Calculated properties

r²SCAN run on La7Al8ThO24 in R32 finished: mean atomic volume = 11 Å³ per atom
r²SCAN run on lanthanum orthotantalate in C2/c, no. 15 finished: mean atomic volume = 14 Å³ per atom [lab value: LaTaO4 (Cmc21): volume = 13.63 Å³/atom (diffraction)]
r2SCAN+rVV10 run on LaCo₄Si₃P₉ in R3, no. 146 finished: mean atomic volume = 14 Å³ per atom
r²SCAN run on B11 TiAg in P4/nmm finished: mean atomic volume = 17 Å³ per atom [lab value: TiAg (P4/mmm): volume = 17.17 Å³/atom (diffraction)]